Computed values

| Compound | Symmetry | Theory | Remark | Result | measured |
|---|---|---|---|---|---|
| Sc5Si3 | #193 | PBE0 | - | lattice constant a 7.865 angstrom; lattice constant c 5.815 angstrom | a = 7.861, c = 5.812 Å (Mn5Si3 type) |
| YAlO3 | Pnma | DFT (PBE) | - | lattice constant a 5.385 angstrom; cell parameter along the b axis 7.440 angstrom; lattice constant c 5.213 angstrom | a = 5.329, b = 7.37, c = 5.178 Å (single crystal, single-crystal X-ray diffraction, on the paper's own axes) |
| cubic tin telluride | - | r2SCAN0 | - | shear modulus (isotropic average) 32.5 GPa; orientation-averaged Young's modulus 79.1 GPa; isotropic transverse contraction ratio 0.217; second-order elastic constant C11 133 GPa; second-order elastic constant C12 3.2 GPa; second-order elastic constant C13 3.2 GPa | shear modulus 19.7 GPa (ultrasonic pulse echo), Young's modulus 51.2 GPa (ultrasonic pulse echo), Poisson's ratio 0.267 (isotropic average of measured elastic constants), C11 112.5 GPa (298 K), C12 2.1 GPa (cubic, 293 K) |
| forsterite (magnesium orthosilicate) | #62 | revPBE | - | volume 11.0 Å3/atom | volume 10.37 Å³/atom (diffraction) |
| LaRh | Cmcm | revPBE | - | volume 24.4 Å3/atom | - |
| alpha-FeP4 | P21/c | r2SCAN meta-GGA | - | volume 14.4 Å3/atom | FeP4 (C2221): volume 14.13 Å³/atom (diffraction) |
| chalcopyrite CuGaS2 | I-42d | r2SCAN0 | the highest polar mode's | frequency of the q = 0 transverse optical mode 377 cm^-1 | - |
| AgAsSe2 | R-3m | r2SCAN meta-GGA | - | formation energy from the elements -0.08 eV/atom | AgAsSe2 (phase not stated): formation enthalpy -54.4 kJ/mol (298 K, EMF) |
| rocksalt yttrium antimonide | #225 | DFT (PBE) | - | incompressibility 60 GPa | bulk modulus 58 GPa (synchrotron powder X-ray diffraction under pressure) |
| B19 TiPt | - | PBE+D3 | - | magnetization M 0.00 Bohr magnetons per atom | - |
| rock-salt EuTe | Fm-3m | HSE06+D3 | - | ε∞ 7.13 | electronic permittivity 5.75 |
| stibnite antimony trisulfide | - | RPBE | it relaxed far from the starting structure; the highest polar mode's | frequency of the q = 0 transverse optical mode 343 cm^-1 | - |